First-principles data

Calculations on a (111) slab of antifluorite dimagnesium stannide (11.7 Å film) with DFT-PBEsol yield a mean NN distance of 2.866 Å, a slab thickness d between the centres of the outermost atoms of 9.190 Å and a minimum atomic pair distance r_min of 2.818 Å. With PET-OMAD-S (machine-learned potential), we obtain for Al1 Ga1 I8 Li2 in I-42m, #121 (remark: doubtful: it includes the strain energy of another functional's geometry) an energy relative to the composition-weighted average of LiGaI4 and LiAlI4 in their P-4m2 forms of -3.095 meV/atom. With DFT-PBE, we obtain for the (100) surface of Rb2S3 in Cmc21 (15.1 Å film) an electron affinity of 3.1 eV. With DFT-PBE, we obtain for the (11-20) surface of CoCu in P-6m2 (5.0 Å film) a mean NN distance of 2.384 Å, a slab thickness d between the centres of the outermost atoms of 3.684 Å and a minimum atomic pair distance r_min of 2.334 Å. Measurements on SrHfO3 (orthorhombic perovskite, Pnma) find a density of 7.6 g/cm³. Calculations on tetragonal perovskite strontium hafnium oxide with DFT-PBE yield a ρ of 7.508 g cm⁻³, a mean NN distance of 2.194 Å, an a of 5.776 Å, a c-axis lattice parameter of 8.329 Å and a mean bond length at the Hf site for 6-fold coordination of 2.087 Å. When ZrO2 (phase not stated) is measured, the electron affinity is 2.07 eV. With DFT-PBE, we obtain for the (010) surface of monoclinic ZrO2 in P21/c (5.2 Å film) an electron affinity of 1.7 eV. Calculations on V(Ga)^0 in Cu2 Ga1 In1 O4 in P-3m1, #164 (32-atom cell) with DFT-HSE06 yield a theoretical energy separation between the highest filled and lowest empty states of 0.000 eV, a total spin moment m_s of the cell of 3 μB and a largest on-site spin moment of 0.280 μB. Calculations on CZGeSe in I-4, #82 with DFT (LDA) yield a bulk elastic modulus of 77 GPa. With DFT-PBE, we obtain for V(Cu)^0 in Al4 Cu1 Ir1 in R-3m, #166 (24-atom cell, from the pure elements) a defect formation energy of 1.3 eV. With DFT-PBEsol, we obtain for a (11-20) slab of Pb4 Se1 Sn1 Te4 in R3m, #160 (9.1 Å film) a surface energy σ of 0.3 J m⁻². With BLYP, we obtain for a (11-20) slab of As1 Br2 K1 Sn2 in P-6m2, #187 (8.3 Å film) a theoretical energy band gap of 0.6 eV. Calculations on V(Ti)^0 in C3 Nb1 Ta1 Ti1 in I4mm, #107 (30-atom cell) with DFT (LDA) yield a density of states N(E) averaged over approximately E_F ± 0.4 eV of 0.274 states/eV per atom. Calculations on C1 Hf1 N3 Ti3 in R3m, #160 with DFT-PBE yield a lowest optical phonon frequency at Γ (imaginary shown as negative) of 122.6 1/cm. With DFT-PBE, we obtain for the (010) surface of TaW3Si8 in Cmmm (3.9 Å film) a density of states N(E) averaged over approximately E_F ± 0.2 eV of 0.991 states/eV per atom. Calculations on V(Cd)^0 (next to 1 Se and 3 Te) in ordered CdSe0.5Te0.5 in R3m, #160 (28-atom cell) with DFT-PBEsol (remark: doubtful: the moment doesn't fit the electron count, so bands are partly filled on this k-mesh) yield a total spin moment m_s of the cell of 0.746 μB and a largest on-site spin moment of 0.095 μB. With optB88-vdW, we obtain for an atomically thin sheet of Br1 P1 Ti1 in Pmmn, #59 (1 layer) (remark: doubtful) a density of states N(E) averaged over approximately E_F ± 0.2 eV of 0.173 states/eV per atom. With DFT (LDA), we obtain for a (11-20) slab of Al1 In1 O3 in R3c, #161 (5.2 Å film) (remark: doubtful: it includes the strain energy of another functional's geometry) a surface energy σ of 1.6 J m⁻². Calculations on a neutral Te vacancy (next to 3 In and 3 Sb) in a sheet of InSbTe3 (20-atom cell) with DFT-PBEsol (remark: doubtful) yield a workfunction of 4.4 eV. Calculations on Cr(Ni) in layered perovskite dipotassium nickel tetrafluoride (1 in 4) with DFT-PBE yield an a of 4.127 Å, a c-axis lattice parameter of 13.14 Å, an average bond length at the dopant site (6 nearest neighbors) of 1.969 Å and a volume change per atom of 2.316 %. With DFT (LDA), we obtain for a (001) slab of O1 Se1 Zr1 in P213, #198 (11.6 Å film) a theoretical lowest direct bandgap of 1.510 eV. Calculations on V(Cr)^0 in Cr1 Mo1 S2 Se2 in P3m1, #156 (24-atom cell, from the pure elements) with rev-vdW-DF2 yield a defect formation energy of 4.1 eV. Calculations on a (11-20) slab of ordered Ge1.5Si1.5C in P3m1, #156 (5.0 Å film) with DFT-PBEsol yield a density of states N(E) averaged over approximately E_F ± 0.2 eV of 0.414 states/eV per atom. Calculations on the (001) surface of Sc2GaN3 in I4/mmm (6.6 Å film) with DFT (LDA) yield an electron affinity of 3.0 eV. Calculations on Al3 In1 N6 Sc2 in P31m, #157 with DFT-PBEsol yield an a of 5.689 Å, a c-axis lattice parameter of 5.346 Å, a ρ of 4.097 g cm⁻³, a mean NN distance of 1.946 Å and a minimum atomic pair distance r_min of 1.883 Å. Measurements on SnSe (orthorhombic (GeS-type, Pnma)) find an ionisation energy of 4.92 eV ((100) face, XPS secondary cut-off). Calculations on a (001) slab of NaCl-type stannous selenide (12.0 Å film) with DFT-PBEsol yield an ionization potential of 4.2 eV. With DFT-PBE, we obtain for a neutral Ba vacancy in double perovskite Ba2NiMoO6 in Fm-3m (30-atom cell, from the pure elements) (remark: doubtful) a defect formation energy of 7.4 eV. Calculations on orthorhombic zinc germanium dinitride in Pna21, #33 with DFT-PBE (remark: doubtful: it includes the strain energy of another functional's geometry) yield an enthalpy of formation of -0.2 eV atom⁻¹. Calculations on a (11-20) slab of CuPt-type In0.5Ga0.5As (4.2 Å film) with DFT (LDA) yield a surface energy σ of 0.6 J m⁻². Calculations on a (100) slab of Ta1 W1 in Cmmm, #65 (9.6 Å film) with DFT-r2SCAN yield a density of states N(E) averaged over approximately E_F ± 0.2 eV of 1.127 states/eV per atom. With DFT-PBE, we obtain for Li(Na)^0 in Ba3 H12 Li2 Na2 Sr1 in P-4m2, #115 (40-atom cell) a mean outward displacement of first-shell atoms from the defect site of -0.141 Å and a maximum host-atom displacement of 0.172 Å. Calculations on TaWMoS6 in Cm with rVV10 yield a density of states N(E) averaged over approximately E_F ± 0.2 eV of 0.318 states/eV per atom. Calculations on a (001) slab of modderite (cobalt monoarsenide) (11.7 Å film) with DFT-PBE yield a density of states N(E) averaged over approximately E_F ± 0.2 eV of 0.488 states/eV per atom and a largest on-site spin moment of 0.001 μB.